First-principles data

When Y5Si3N9 (space group No. 64) is calculated with r2SCAN meta-GGA, the formation energy per atom is -1.63 eV atom⁻¹.
When rock-salt scandium monoarsenide (space group No. 225) (NSP calculation) is calculated with r2SCAN meta-GGA, the formation energy per atom is -1.59 eV atom⁻¹. Measurements on ScAs (Fm-3m) find a formation enthalpy of -268 kJ/mol (298 K, thermochemical tables).
We ran r2SCAN meta-GGA on Ti4Ge2N3 (space group R-3m) and found that its formation energy per atom is -1.35 eV atom⁻¹.
When MnIn17Ga18As35Se (space group No. 6) is calculated with r2SCAN+rVV10, the formation energy per atom is -0.38 eV atom⁻¹.
When Ba2InAs2F (space group I-42d) is calculated with r2SCAN+rVV10, the formation energy per atom is -1.77 eV atom⁻¹.
When Mg11Cd5In2Se18 (space group P1) (no spin) is calculated with HSEsol, the formation energy per atom is -1.08 eV atom⁻¹.
We ran r2SCAN+rVV10 on HfP2S6 (space group R3) and found that its formation energy per atom is -0.79 eV atom⁻¹.
We ran r2SCAN meta-GGA on V10Re3Fe3Sb2 (space group No. 139) and found that its formation energy per atom is -0.23 eV atom⁻¹.